Simulation summary

Q: What does r²SCAN0 give for Al<sub>5</sub>As<sub>6</sub>In (space group R3)?
A: The calculated band gap E<sub>g</sub> is 3.1 eV.

Task: estimate the B1WC result for ordered Cd<sub>0.5</sub>Hg<sub>0.5</sub>Te (space group R3m).
Answer: calculated lowest direct band-gap energy E<sub>dir</sub> 0.413 eV

Q: What does AM05 give for AgAu<sub>2</sub>Zn (space group P4/mmm)?
A: The density of states within about 0.2 eV of the Fermi energy is 0.269 states/eV per atom and the mean Fermi velocity ⟨v<sub>F</sub>⟩ is 10.60 10⁵ m/s.

Task: estimate the r2SCAN result for Cl<sub>2</sub>Cs (space group I4/mmm) (-0.5% [100] uniaxial strain) (remark: without LO-TO splitting).
Answer: top zone-centre optical mode 340 cm-1

Q: What does PET-MAD-S 1.6 (machine-learned potential) give for Hg<sub>4</sub>PbS<sub>3</sub>Se<sub>2</sub> (space group C2/m)?
A: The E<sub>form</sub> is -0.2 eV per atom.

Q: What does PBEsol give for Au<sub>2</sub>GeTe<sub>4</sub>Zn (space group I-4)?
A: The frequency of the lowest Γ-point optical mode (negative values denote imaginary frequencies) is 23.83 cm-1, the mean phonon thermal conductivity κ<sub>ph</sub> at a temperature of 300 K is 0.771 W/mK, the κ<sub>lat</sub> ⊥ c at 300 K is 0.789 W/mK and the direction-averaged lattice contribution to the thermal conductivity at 300 K with every element isotopically pure is 0.775 W/mK.

Task: estimate the r²SCAN+D3(BJ)-ATM result for ordered Ba<sub>0.5</sub>Sr<sub>0.5</sub>La<sub>2</sub>CdO<sub>5</sub> (space group I422).
Answer: E<sub>form</sub> -2.9 eV per atom

Task: estimate the MACE-MPA-0 (machine-learned potential) result for PbSe<sub>2</sub>Sr<sub>4</sub>Te<sub>3</sub> (space group Cm).
Answer: G<sub>VRH</sub> 22.90 GPa, isotropic Young's modulus in the Voigt–Reuss–Hill (VRH) scheme 56.89 GPa, largest normal-mode wavenumber at the simulation cell's Brillouin-zone center 135.9 cm-1, enthalpy of mixing ΔH<sub>mix</sub> from the I4/m end members Sr<sub>4</sub>PbSe<sub>5</sub> and Sr<sub>4</sub>PbTe<sub>5</sub> 11.63 meV per atom, Poisson's ratio from the Hill-averaged bulk and shear moduli 0.242 and longitudinal sound speed in the polycrystalline material 3.587 km s⁻¹

Task: estimate the HSE06 result for Pb2Cd2S3Te (space group Cm) (+0.8% uniaxial strain along [010]).
Answer: frequency of the lowest Γ-point optical mode (negative values denote imaginary frequencies) -44.45 cm-1

Q: What does HSE06 give for kotulskite (PdTe) (+2.4% equibiaxial strain in (10-10), other strain components zero)?
A: The calculated band gap E<sub>g</sub> is 0.0 eV.
Experiment gives unstrained PdTe (P63/mmc) a band gap of 0 eV (a metal, no gap).

Q: What does PET-OMat-S (machine-learned potential) give for NiAs-type PtSn?
A: The mean atomic volume is 21 Å³ per atom.
As measured, it has a volume of 19.91 Å³/atom (diffraction).

Task: estimate the PBEsol result for ordered Sc<sub>0.4</sub>In<sub>0.2</sub>Ga<sub>0.4</sub>N (space group C2/m).
Answer: calculated band gap E<sub>g</sub> 1.9 eV

Q: What does PET-OMat-S (machine-learned potential) give for ordered Mg<sub>1.5</sub>Zn<sub>0.5</sub>CuSi (space group P3m1)?
A: The mean atomic volume is 17 Å³ per atom.

Q: What does r2SCAN give for D019 Ni<sub>3</sub>Sn (-1.2% [1-100] uniaxial strain)?
A: The frequency of the lowest Γ-point optical mode (negative values denote imaginary frequencies) is 103.5 cm-1.

Task: estimate the LDA result for CrRuTa<sub>2</sub> (space group Fm-3m).
Answer: mean atomic volume 15 Å³ per atom

Q: What does r²SCAN+rVV10 give for P8Se3S (space group Cm)?
A: The electron effective mass is 0.23 mₑ.

Q: What does PBEsol give for CaMgAgY (space group F-43m) (+1.2% uniaxial strain along [110]) (remark: without LO-TO splitting)?
A: The top zone-centre optical mode is 229 cm-1.

Q: What does r2SCAN give for Ag<sub>2</sub>AlBO<sub>4</sub> (space group I-4)?
A: The calculated band gap E<sub>g</sub> is 1.3 eV.

Task: estimate the PET-OMat-S (machine-learned potential) result for AgZn<sub>2</sub>Zr (space group Fm-3m).
Answer: mean atomic volume 17 Å³ per atom

Task: estimate the SOGGA result for Ba<sub>2</sub>LiO<sub>6</sub>Ru (space group Fm-3m).
Answer: density of states within about 0.2 eV of the Fermi energy 0.529 states/eV per atom, G<sub>VRH</sub> 52.33 GPa, isotropic Young's modulus in the Voigt–Reuss–Hill (VRH) scheme 133.6 GPa, elastic stiffness c11 150.9 GPa, elastic stiffness c12 74.19 GPa and elastic stiffness c44 64.41 GPa

Q: What does PBEsol give for F<sub>4</sub>LaLu<sub>3</sub>Te<sub>4</sub> (space group Imm2) (remark: doubtful)?
A: The ε<sub>s</sub> is 25.

Q: What does r2SCAN give for Cu<sub>2</sub>GeHgSSeTe<sub>2</sub> (space group Cm) (in the unit cell of Cu<sub>2</sub>HgSiSTe<sub>2</sub>Se) (remark: without LO-TO splitting)?
A: The top zone-centre optical mode is 329 cm-1.

Task: estimate the SCAN+rVV10 result for PbS<sub>3</sub>Sr<sub>2</sub> (space group P-3m1).
Answer: hole eff. mass (directional harmonic avg.) 0.488 mₑ

Q: What does PBEsol give for GeSi<sub>3</sub>TaW (space group P4mm)?
A: The density of states within about 0.4 eV of the Fermi energy is 0.238 states/eV per atom.